Computed values

1. HfSc3Co2 (Fmm2): DFT-PBEsol (remark: without LO-TO splitting) maximum zone-center phonon frequency (no LO-TO splitting) 239 cm^-1
2. 2H-SiC (P63mc), +3.6% shear strain between [11-20] and [1-100]: DFT (r2SCAN) (remark: without LO-TO splitting) maximum zone-center phonon frequency (no LO-TO splitting) 848 cm^-1 [expt.: unstrained SiC (3-layer polytype, F-43m): highest zone-centre phonon 795 cm⁻¹ (Raman)]
3. InGaY4P6 (Cm, monoclinic): MACE-MPA-0 (machine-learned potential) (remark: without LO-TO splitting) maximum zone-center phonon frequency (no LO-TO splitting) 323 cm^-1
4. L12 Pt3Sn, +1% biaxial strain in the (111) plane, other dimensions held: DFT-PBEsol (remark: without LO-TO splitting) maximum zone-center phonon frequency (no LO-TO splitting) 167 cm^-1
5. SrMgO2 (R-3m, rhombohedral): DFT-PBEsol (remark: without LO-TO splitting) maximum zone-center phonon frequency (no LO-TO splitting) 484 cm^-1
6. cubic Laves phase TaCr2, +2% uniaxial strain along [111], other dimensions held: DFT-PBEsol (remark: without LO-TO splitting) maximum zone-center phonon frequency (no LO-TO splitting) 406 cm^-1
7. MgScPtAu (F-43m), on the lattice of MgScPtCu: optPBE-vdW (remark: without LO-TO splitting) maximum zone-center phonon frequency (no LO-TO splitting) 287 cm^-1
8. MgCdPd3Si (R3m), +1.6% uniaxial strain along [1-100], other dimensions held: MACE-MPA-0 (machine-learned potential) (remark: without LO-TO splitting) maximum zone-center phonon frequency (no LO-TO splitting) 318 cm^-1
9. PbCd2SeTe2 (Cm, monoclinic), +1.5% uniaxial strain along [010]: DFT-PBEsol (remark: without LO-TO splitting) maximum zone-center phonon frequency (no LO-TO splitting) 179 cm^-1
10. CaPdSiN (P4/nmm): hybrid DFT (HSE06) (remark: without LO-TO splitting) maximum zone-center phonon frequency (no LO-TO splitting) 1027 cm^-1
11. Mg2Pb3 (R-3m), +1.2% shear strain between [0001] and [11-20]: PET-OMAD-S (machine-learned potential) (remark: without LO-TO splitting) maximum zone-center phonon frequency (no LO-TO splitting) 192 cm^-1
12. NiCuTe (F-43m, cubic): SevenNet-l3i5 (machine-learned potential) (remark: without LO-TO splitting) maximum zone-center phonon frequency (no LO-TO splitting) 171 cm^-1
13. GeInF5 (C2/c, monoclinic): DFT-PBEsol (remark: doubtful: it relaxed to a cell whose proportions differ from the given one's by over 8%; without LO-TO splitting) maximum zone-center phonon frequency (no LO-TO splitting) 540 cm^-1
14. W4S5Se3 (P3m1, trigonal), at 1 GPa: HSE06+D3(BJ) (remark: without LO-TO splitting) maximum zone-center phonon frequency (no LO-TO splitting) 465 cm^-1
15. CsSnH2Br (Cm, monoclinic): hybrid DFT (HSE06) (remark: without LO-TO splitting) maximum zone-center phonon frequency (no LO-TO splitting) 1581 cm^-1
16. Na2HgBi (Cmcm, orthorhombic): DFT-PBEsol (remark: without LO-TO splitting) maximum zone-center phonon frequency (no LO-TO splitting) 177 cm^-1
17. rhombohedral BiAlO3: DFT (r2SCAN) (remark: without LO-TO splitting) maximum zone-center phonon frequency (no LO-TO splitting) 743 cm^-1
18. Sr2HfO4 (Pbam), -1.5% biaxial strain in the (001) plane: PET-OMat-S (machine-learned potential) (remark: without LO-TO splitting) maximum zone-center phonon frequency (no LO-TO splitting) 630 cm^-1
19. SnGe8Pb3 (Pmm2, orthorhombic): PET-MAD-S 1.6 (machine-learned potential) (remark: without LO-TO splitting) maximum zone-center phonon frequency (no LO-TO splitting) 254 cm^-1
20. RbLi2YCl6 (R-3), at 6 GPa: r2SCAN+D3(BJ)-ATM (remark: without LO-TO splitting) maximum zone-center phonon frequency (no LO-TO splitting) 378 cm^-1
21. Ba3Mg2As4 (C2/m, monoclinic), at 1.5 GPa: PET-OMAD-S+D3(BJ) (machine-learned potential) (remark: without LO-TO splitting) maximum zone-center phonon frequency (no LO-TO splitting) 282 cm^-1
22. CuIn3Sb2Te2 (P-4m2, tetragonal): PET-OMAD-S (machine-learned potential) (remark: without LO-TO splitting) maximum zone-center phonon frequency (no LO-TO splitting) 181 cm^-1
23. MgCuF4 (P21/c), on the lattice of MgAgF4: SevenNet-l3i5 (machine-learned potential) (remark: without LO-TO splitting) maximum zone-center phonon frequency (no LO-TO splitting) 447 cm^-1
24. wurtzite GaSb (P63mc): DFT (r2SCAN) (remark: without LO-TO splitting) maximum zone-center phonon frequency (no LO-TO splitting) 224 cm^-1 [expt.: GaSb (F-43m): highest zone-centre phonon 226 cm⁻¹ (by Raman scattering, on a bulk sample)]